DFT results

We ran DFT-PBEsol on monoclinic ordered AlP₀.₅As₀.₅ in Cm, no. 8 and found that its lattice parameter along the a axis is 13.08 angstrom, its cell parameter along the b axis is 3.947 angstrom, its unit-cell edge length c is 6.830 angstrom, its crystal density is 3.058 g/cm^3, its mean nearest-neighbour distance is 2.394 angstrom and its lattice angle β of the conventional cell is 100.1 degrees. When tetragonal ZrHfSiGeO₈ in I4̄m2, no. 119 (-3% uniaxial deformation along [110]) is calculated with DFT-PBE, the lattice parameter along the a axis is 6.663 angstrom, the unit-cell edge length c is 6.187 angstrom, the crystal density is 6.035 g/cm^3, the mean nearest-neighbour distance is 1.771 angstrom, the shortest O–neighbor distance in the first coordination shell is 1.648 angstrom and the largest O–ligand distance in the first coordination shell is 1.751 angstrom. When orthorhombic TiHfSr₂O₆ in Pmm2, no. 25 is calculated with DFT-PBEsol, the lattice parameter along the a axis is 4.010 angstrom, the cell parameter along the b axis is 7.929 angstrom, the unit-cell edge length c is 4.068 angstrom, the crystal density is 6.388 g/cm^3 and the mean nearest-neighbour distance is 2.081 angstrom. When orthorhombic Cu₃LaBa₂O₇ in Pmmm, no. 47 (under biaxial strain of -1.5% in the (001) plane) is calculated with DFT-r2SCAN, the lattice parameter along the a axis is 3.823 angstrom, the cell parameter along the b axis is 3.867 angstrom, the unit-cell edge length c is 11.91 angstrom, the crystal density is 6.757 g/cm^3, the mean nearest-neighbour distance is 2.085 angstrom and the shortest Ba–neighbor distance in the first coordination shell is 2.731 angstrom. When Cu3LaBa2O7 (La-123 structure, Pmmm) is measured, a = 3.923, c = 11.782 Å (X-ray diffraction, on the paper's own axes). When orthorhombic Ti₃ScC₄ in Cmmm, no. 65 (under biaxial strain of -1.5% in the (010) plane) is calculated with DFT-PBEsol, the lattice parameter along the a axis is 6.093 angstrom, the cell parameter along the b axis is 8.795 angstrom, the unit-cell edge length c is 3.037 angstrom, the crystal density is 4.827 g/cm^3, the mean nearest-neighbour distance is 2.139 angstrom and the shortest Sc–neighbor distance in the first coordination shell is 2.202 angstrom. We ran DFT-PBEsol on SnSiSe4 in C2 and found that its lattice parameter along the a axis is 5.785 angstrom, its cell parameter along the b axis is 11.75 angstrom, its unit-cell edge length c is 10.84 angstrom, its crystal density is 4.188 g/cm^3, its mean nearest-neighbour distance is 2.354 angstrom and its lattice angle β of the conventional cell is 95.35 degrees. When rhombohedral HfZnO₃ in R3c, no. 161 is calculated with DFT-PBEsol, the lattice parameter along the a axis is 5.264 angstrom, the unit-cell edge length c is 14.27 angstrom, the crystal density is 8.492 g/cm^3, the mean nearest-neighbour distance is 2.003 angstrom, the shortest Zn–neighbor distance in the first coordination shell is 1.994 angstrom and the largest Zn–ligand distance in the first coordination shell is 1.994 angstrom. When GeSi6 in R3m (+1% biaxial strain in the (0001) plane) is calculated with DFT-PBEsol, the lattice parameter along the a axis is 3.905 angstrom, the unit-cell edge length c is 65.93 angstrom, the crystal density is 2.760 g/cm^3, the mean nearest-neighbour distance is 2.363 angstrom, the shortest Ge–neighbor distance in the first coordination shell is 2.394 angstrom and the largest Ge–ligand distance in the first coordination shell is 2.403 angstrom. We ran DFT-PBEsol on orthorhombic Cu₅Mg₃ in C222, no. 21 (-2% uniaxial deformation along [001]) and found that its lattice parameter along the a axis is 5.247 angstrom, its cell parameter along the b axis is 8.048 angstrom, its unit-cell edge length c is 5.218 angstrom, its crystal density is 5.888 g/cm^3, its mean nearest-neighbour distance is 2.579 angstrom and its shortest Mg–neighbor distance in the first coordination shell is 2.549 angstrom. We ran DFT-r2SCAN on monoclinic SnCu₂S₃ in Cc, no. 9 (under biaxial strain of +2.4% in the (001) plane) and found that its lattice parameter along the a axis is 6.800 angstrom, its cell parameter along the b axis is 11.78 angstrom, its unit-cell edge length c is 6.584 angstrom, its crystal density is 4.598 g/cm^3, its mean nearest-neighbour distance is 2.337 angstrom and its shortest Cu–neighbor distance in the first coordination shell is 2.304 angstrom. Experiment gives SnCu2S3 (Cc) a = 6.65, b = 11.53, c = 6.66 Å (powder, on the paper's own axes). Experiment gives unstrained SnCu2S3 (monoclinic, Cc) a density of 4.708 g/cm³ (X-ray density). We ran DFT-PBEsol on rhombohedral AlGaO₃ in R3, no. 146 and found that its lattice parameter along the a axis is 4.911 angstrom, its unit-cell edge length c is 13.83 angstrom, its crystal density is 4.990 g/cm^3, its mean nearest-neighbour distance is 1.882 angstrom, its shortest Al–neighbor distance in the first coordination shell is 1.851 angstrom and its largest Al–ligand distance in the first coordination shell is 2.009 angstrom. We ran DFT-PBE on delafossite CuRhO2 in R-3m (+2.4% biaxial strain in the (0001) plane) and found that its lattice parameter along the a axis is 3.197 angstrom, its unit-cell edge length c is 16.85 angstrom, its crystal density is 6.628 g/cm^3, its mean nearest-neighbour distance is 1.905 angstrom, its shortest O–neighbor distance in the first coordination shell is 1.846 angstrom and its largest O–ligand distance in the first coordination shell is 2.082 angstrom. In experiments on unstrained CuRhO2 (CsCl2I type, R-3m), a = 3.075, c = 17.165 Å.